First-principles data

- Fe3Si (space group Fm-3m): PBE lattice constant a 5.605 Å, density 7.377 g/cm³, mean distance to the nearest neighbour 2.427 Å, shortest distance between two atoms 2.427 Å; vs experiment: a = 5.65 Å (D0_3, powder XRD), density 7.182 g/cm³ (D0_3, X-ray)
- O3-NaRhO2 (space group R-3m), Pt substituting for Rh, under +0.75% of biaxial strain in the (0001) plane, 1 in 7: PBEsol lattice constant a 3.145 Å, lattice constant c 15.23 Å, mean distance from the doped site to its 6 nearest neighbours 2.118 Å, change in volume per atom 0.644 %
- KH (space group No. 225): PBEsol lattice constant a 5.604 Å, density 1.514 g/cm³, mean distance to the nearest neighbour 2.802 Å, shortest distance between two atoms 2.802 Å; vs experiment: a = 5.708 Å (fcc), density 1.43 g/cm³ (B1)
- TiNbGe4 (space group F222): PBE lattice constant a 5.059 Å, lattice constant b 8.698 Å, lattice constant c 8.884 Å, density 7.328 g/cm³, mean distance to the nearest neighbour 2.651 Å, shortest distance between two atoms 2.645 Å
- Cu2CoSnS4 (space group No. 121): PBEsol lattice constant a 5.317 Å, lattice constant c 10.52 Å; vs experiment: a = 5.399 Å (tetragonal)
- ordered Ge0.9Si0.1 (space group No. 8): LDA lattice constant a 6.865 Å, lattice constant b 3.964 Å, lattice constant c 16.34 Å
- WSTe (space group No. 156): PBE+D3(BJ) lattice constant a 3.320 Å, lattice constant c 25.89 Å
- Sn3Ge5S4Se4 (space group Pm): r²SCAN+rVV10 lattice constant a 8.984 Å, lattice constant b 3.832 Å, lattice constant c 11.01 Å, density 5.096 g/cm³, mean distance to the nearest neighbour 2.502 Å, β of the conventional cell 90.28 °
- GeBi4Te7 (space group P-3m1): r²SCAN+rVV10 lattice constant a 4.362 Å, lattice constant c 24.25 Å; vs experiment: a = 4.356, c = 23.928 Å (powder X-ray diffraction)
- ordered SnS0.5Se1.5, two-dimensional crystal: PBEsol lattice constant a 3.765 Å, lattice constant b 6.515 Å, mean distance to the nearest neighbour 2.647 Å, height between the outermost atoms 3.208 Å, mean distance from Sn to its 6 nearest neighbours 2.675 Å
- Cu3Au-type Cu3Pt: PBEsol lattice constant a 3.668 Å; vs experiment: a = 3.682 Å (ordered Cu3Au type)
- ordered AlP0.5As0.5 (space group No. 31): PBEsol lattice constant a 3.946 Å, lattice constant b 7.897 Å, lattice constant c 5.571 Å, density 3.058 g/cm³, mean distance to the nearest neighbour 2.392 Å, shortest distance between two atoms 2.374 Å
- Ga2PAs (space group P3m1): PBEsol lattice constant a 3.909 Å, lattice constant c 12.89 Å, density 4.775 g/cm³, mean distance to the nearest neighbour 2.387 Å, shortest distance between two atoms 2.362 Å
- TiZr5N6 (space group P-6m2): r2SCAN lattice constant a 3.149 Å, lattice constant c 16.30 Å
- PdCoO2 delafossite: PBEsol lattice constant a 2.814 Å, lattice constant c 17.69 Å, density 8.101 g/cm³, mean distance to the nearest neighbour 1.912 Å, shortest distance between two atoms 1.884 Å; vs experiment: a = 2.83, c = 17.73 Å (3R delafossite, 300 K)
- Pd6Ge2Si (space group No. 143): PBEsol lattice constant a 6.595 Å, lattice constant c 3.473 Å